Computed values

DFT (LDA) run on Ir3S8 (R-3) (remark: doubtful: it includes the strain energy of another functional's geometry) finished: ΔE_f = -0.57 eV per atom
DFT (LDA) run on ordered PdS0.5Se0.5 (#115) finished: density of electronic states g(E) within roughly 0.2 eV on either side of the Fermi level = 0.291 states/eV per atom, avg. Fermi velocity v_F = 2.171 10⁵ m/s, Hill shear modulus = 16.78 GPa, polycrystalline Young's modulus (Hill) = 47.93 GPa, elastic stiffness c11 = 142.1 GPa, elastic stiffness c12 = 61.09 GPa
DFT-PBEsol run on SnSi9 (R3m) finished: elastic stiffness c44 = 45.95 GPa, Poisson's ratio (Hill) = 0.261, empirical-model Hv = 7.236 GPa, polycrystalline P-wave velocity = 7.146 km/s, speed of sound (shear waves, polycrystal) = 4.066 km/s, θ_D from elastic constants = 485.6 K
DFT (LDA) run on silica (SiO2) (#14), -0.75% (100) biaxial strain finished: calculated minimum direct energy gap = 6.262 eV; vs experiment: unstrained SiO2 (P42/mnm): optical gap 8.75 eV (single crystal, 290 K, optical absorption threshold)
DFT-r2SCAN run on BeAg2SiS4 (I-42m) finished: density ρ = 4.134 g/cm3, average nearest-neighbor distance = 2.249 Å, lattice parameter a = 4.996 Å, cell length c = 12.27 Å, mean bond length at the Ag site for 4-fold coordination = 2.553 Å
DFT-r2SCAN run on Al6Ga3Hf2Zr (#69), -0.8% (001) biaxial strain finished: density of electronic states g(E) within roughly 0.4 eV on either side of the Fermi level = 0.290 states/eV per atom, strain energy = 2.099 meV/atom, avg. in-plane stress (+ = tension) = -2.513 GPa
MS1 run on FrCsBaSrF6 (F-43m) finished: ΔE_f = -3.39 eV per atom
DFT-PBEsol run on HfLi3NaS4 (#215) finished: static ε_r = 6.0
DFT-HSE06 run on alpha-Sn (Fd-3m) finished: density of electronic states g(E) within roughly 0.2 eV on either side of the Fermi level = 0.009 states/eV per atom
DFT-PBEsol run on tetragonal scheelite lutetium niobate, +0.5% (001) biaxial strain finished: static ε_r = 22.9; vs experiment: unstrained LuNbO4 (C2/c): static permittivity 17.4 (ceramic, microwave frequency (GHz))
r²SCAN+D3(BJ) run on HfS6Se4Sn4 (#156), +0.75% (0001) biaxial strain finished: mean atomic volume = 24.3 Å^3/atom
DFT-HSE06 run on AuSb (P21/m) finished: density of electronic states g(E) within roughly 0.2 eV on either side of the Fermi level = 0.379 states/eV per atom, avg. Fermi velocity v_F = 11.30 10⁵ m/s
DFT (LDA) run on Ag2CdS4Zr (#121) finished: calculated band gap E_g = 1.12 eV
DFT-PBEsol run on ordered Sr0.5Ca0.5O (#129), 2/2 superlattice finished: Hill shear modulus = 69.94 GPa, polycrystalline Young's modulus (Hill) = 171.2 GPa, Poisson's ratio (Hill) = 0.224, polycrystalline P-wave velocity = 6.749 km/s, speed of sound (shear waves, polycrystal) = 4.024 km/s, θ_D from elastic constants = 533.6 K
GFN1-xTB (tight binding) run on AsIn4NP2 (#115) finished: lowest ω_opt(Γ) (< 0 if imaginary) = 24.58 cm^-1
DFT-HSE06 run on Hf4ScTi (#38) finished: polycrystalline P-wave velocity = 4.305 km/s, speed of sound (shear waves, polycrystal) = 2.539 km/s, θ_D from elastic constants = 298.9 K
DFT-HSE06 run on CN2Si (#31), +3% biaxial (001) strain at constant perpendicular cell length finished: calculated minimum direct energy gap = 3.150 eV
OFR2 run on HfLaO6Sr2 (#12) finished: density of electronic states g(E) within roughly 0.4 eV on either side of the Fermi level = 0.942 states/eV per atom
PET-OMat-S (machine-learned potential) run on PbSSeZn (#156) finished: bulk modulus K = 45 GPa
DFT-PBEsol run on Sr2AlGa3S4Se4 (Pm) finished: ΔE_f = -1.18 eV per atom
GLLB-SC run on ordered MgS0.25Te0.75 (#8) finished: calculated minimum direct energy gap = 3.953 eV
DFT-HSE06 run on CuGdOSe (#129), uniaxial [100] strain of +0.75% finished: lowest ω_opt(Γ) (< 0 if imaginary) = 52.35 cm^-1
vdW-DF-C09 run on MgAs2O6 (P-31m) finished: lowest ω_opt(Γ) (< 0 if imaginary) = 165.8 cm^-1
DFT-PBEsol run on TiTaSb (I4/mmm), +3.6% shear strain between [001] and [110] finished: lowest ω_opt(Γ) (< 0 if imaginary) = 95.13 cm^-1